First-principles data

[revPBE] α-alane (aluminium hydride), -1.5% biaxial strain in the (10-10) plane: mean atomic volume = 9 Å³ per atom [experiment: unstrained AlH3 (Pnnm): volume 9.52 Å³/atom (293 K, diffraction)]
[PBEsol] Ti-Mo-Fe compound Ti2MoFe [P2/m]: mean atomic volume = 14 Å³ per atom